DFT results

We ran rev-vdW-DF2 on hexagonal Mo1 Ta1 Te4 (space group P-6m2) and found that its enthalpy of formation is -0.3 eV/atom. When orthorhombic LaFeO3 (lanthanum orthoferrite) (space group Pnma) (+1.5% isotropic strain within the (010) plane) is calculated with GGA-PBEsol, the longest Fe–X distance (X = first-shell neighbor) is 1.963 angstrom and the lattice strain perpendicular to the (010) planes is -1.190 %. We ran rev-vdW-DF2 on TiCrP (space group P-62m) (remark: doubtful: it includes the strain energy of another functional's geometry) and found that its enthalpy of formation is -1.0 eV/atom. We ran GGA-PBEsol on tetragonal Ga1 N5 Sc4 (space group I4/m) (remark: doubtful) and found that its average electron effective mass is 0.34 m₀. When trigonal S1 Se3 W2 (space group P3m1) is calculated with rVV10, the calculated minimum direct band gap is 1.318 eV. When trigonal Cd4 Mn1 S5 (space group P3m1) is calculated with SevenNet-l3i5 (machine-learned potential), the enthalpy of formation is -0.6 eV/atom. We ran GGA-PBE on PbFCl-type BaFBr (uniaxial ε_[110] = +2.4%, ε_⊥ = 0) and found that its strain energy is 3.058 meV atom⁻¹ and its stress along the uniaxial loading direction (positive for tension) is 1.493 GPa. We ran PET-MAD-S 1.6 (machine-learned potential) on tetragonal Al4 Ni3 Pt1 (space group P4/mmm) (shear strain of +1.8% between the [001] and [110] directions) and found that its strain energy is 1.406 meV atom⁻¹ and its shear stress component is 1.981 GPa. When hexagonal Mo1 S8 V2 W1 (space group P-6m2) (-0.75% isotropic strain within the (0001) plane) is calculated with rev-vdW-DF2, the net magnetic moment μ is 0.1 Bohr magnetons per atom. We ran GGA-PBE on orthorhombic Al2 As1 In2 Sb3 (space group Pmm2) (-1.6% isotropic strain within the (100) plane) and found that its directional harmonic mean hole mass ⟨1/m_h*⟩⁻¹ is 0.105 m₀. We ran PBE+D3(BJ) on trigonal Ga1 In3 Se3 Te1 (space group P3m1) and found that its unit cell dimension a is 4.045 angstrom, its cell parameter along the c axis is 16.74 angstrom, its density is 5.451 g/cm3, its avg. NN distance r_NN is 2.655 angstrom, its smallest first-neighbour distance of gallium is 2.621 angstrom and its longest Ga–X distance (X = first-shell neighbor) is 2.672 angstrom. We ran PET-MAD-S 1.6 (machine-learned potential) on KInTe2 (space group I4/mcm) and found that its V/N is 35 Å³/atom. In experiments on KInTe2 (I4/mcm), the volume is 33.53 Å³/atom (diffraction).